Simulation summary

Q: What does WC give for half-Heusler ScAuSn (F-43m)?
A: The volume is 22 Å³/atom.
Measurements on it find a volume of 22.04 Å³/atom (diffraction).

Task: estimate the LDA result for rhombohedral Al4C3 (R-3m).
Answer: volume 11 Å³/atom
In experiments on it, the volume is 11.42 Å³/atom (diffraction).

Task: estimate the PBEsol+D3 result for cubic barium fluoride.
Answer: calculated smallest direct gap 7.004 eV
When it is measured, the smallest direct gap is 11.0 eV (fluorite, single crystal, Γ15-Γ1 interband transition, above exciton peak, reflection spectra).

Task: estimate the r2SCAN result for B2 ZnAu (remark: doubtful).
Answer: mean Fermi velocity 16.86 10⁵ m/s

Q: What does LDA (VWN) give for cubic boron arsenide (No. 216) (external pressure of 6 GPa)?
A: The calculated band gap is 1.1 eV.
Experiment gives BAs (zincblende, F-43m) at ambient pressure a band gap of 1.83 eV (single crystal, UV-Vis transmission).

Task: estimate the PBEsol result for mixed-valence perovskite AuCsBr₃ (remark: doubtful).
Answer: mean distance from the Br site to its first shell of neighbours 2.472 Å

Q: What does PBE give for B₂AsSb (No. 160) (ε_[0001] = +3%, uniaxial)?
A: The hole mass (harmonic mean over directions) is 0.233 m_e.

Q: What does r2SCAN give for ScAuGe (P63mc)?
A: The lattice constant a is 4.323 Å, the lattice constant c is 6.915 Å, the density is 9.333 g/cm³ and the mean distance to the nearest neighbour is 2.676 Å.
In the lab, ScAuGe (P63mc) shows a = 4.308 Å (Guinier powder X-ray diffraction).

Q: What does r2SCAN give for TaMo₂C₂N (No. 164)?
A: The resistivity times mean free path, ρλ (in the basal plane) is 6.398 10⁻¹⁶ Ω m², the resistivity times mean free path, ρλ (along c) is 15.93 10⁻¹⁶ Ω m², the Poisson's ratio (Hill average) is 0.306, the longitudinal speed of sound in a polycrystal is 7.041 km/s, the transverse speed of sound in a polycrystal is 3.719 km/s and the elastic Debye temperature is 564.2 K.

Q: What does PBEsol give for CdS (cadmium sulfide) (No. 194)?
A: The calculated smallest direct gap is 0.593 eV.
As measured, CdS (P63mc) has a band gap of 2.4 eV (295 K).

Q: What does PBEsol give for CsBr (cesium bromide) (No. 221) (using the CsCl cell parameters)?
A: The Poisson's ratio (Hill average) is 0.275, the longitudinal speed of sound in a polycrystal is 3.088 km/s, the transverse speed of sound in a polycrystal is 1.721 km/s and the elastic Debye temperature is 176.9 K.
Experiment gives unstrained CsBr (CsCl structure, Pm-3m) a Poisson's ratio of 0.259 (300 K, Hill average of single-crystal constants, ultrasonic pulse), a longitudinal speed of sound of 2.464 km/s (polycrystal, derived from elastic constants and density, VRH average) and a transverse speed of sound of 1.393 km/s (polycrystal, derived from elastic constants and density, VRH average). Experiment gives unstrained CsBr (CsCl type, Pm-3m) a Debye temperature of 130 K (calorimetric).

Task: estimate the r2SCAN result for B2 RuAl (Pm-3m) (at 10 GPa) (remark: without LO-TO splitting).
Answer: top optical phonon 350 cm-1

Q: What does HSE06@PBE give for BeK₄As₂ (No. 166) (using the K₄BeP₂ cell parameters)?
A: The calculated smallest direct gap is 1.842 eV.

Q: What does PBEsol give for rutile germanium dioxide (No. 136) (+1% (001) biaxial strain)?
A: The lattice constant a is 4.466 Å, the lattice constant c is 2.866 Å, the density is 6.080 g/cm³, the mean distance to the nearest neighbour is 1.881 Å, the shortest distance from O to its first shell of neighbours is 1.881 Å and the longest distance from O to its first shell of neighbours is 1.939 Å.
As measured, unstrained GeO2 (P42/mnm) has a = 4.396 Å (298 K, X-ray powder diffraction). As measured, unstrained GeO2 (rutile structure, P42/mnm) has a density of 6.279 g/cm³ (298 K).

Task: estimate the PBEsol result for NbHfN₂ (No. 187).
Answer: volume 11 Å³/atom

Task: estimate the PBEsol result for PtCuAl2 (P3m1).
Answer: density 9.038 g/cm³, mean distance to the nearest neighbour 2.532 Å, lattice constant a 2.838 Å, lattice constant c 8.235 Å and mean distance from the Pt site to its 12 nearest neighbours 2.726 Å

Q: What does PBE give for B3 beryllium selenide (ε_[110] = +1.2%, uniaxial)?
A: The volume is 17 Å³/atom.

Task: estimate the LDA result for hcp Zn (P63/mmc) (at 8 GPa).
Answer: density of states within about 0.2 eV of the Fermi level 0.189 states/eV per atom

Task: estimate the r2SCAN+SOC result for CsCl-type InRh (No. 221).
Answer: volume 17 Å³/atom
Measurements on it find a volume of 16.32 Å³/atom (diffraction).

Task: estimate the EAM (force field) result for CoAl (P213).
Answer: volume 14 Å³/atom

Task: estimate the r2SCAN result for In (I4/mmm) (+0.5% biaxial strain in the (001) plane).
Answer: resistivity times mean free path, ρλ (in the basal plane) 6.739 10⁻¹⁶ Ω m² and resistivity times mean free path, ρλ (along c) 7.802 10⁻¹⁶ Ω m²

Q: What does SevenNet-l3i5 (machine-learned potential) give for Al₂LaCu₃O₆ (No. 12)?
A: The energy of formation is -2.0 eV/atom.

Task: estimate the PET-OMAD-S (machine-learned potential) result for TiHfCN (No. 156).
Answer: energy of formation -0.9 eV/atom

Q: What does LDA give for MoW2 (I4/mmm)?
A: The elastic Debye temperature is 398.2 K.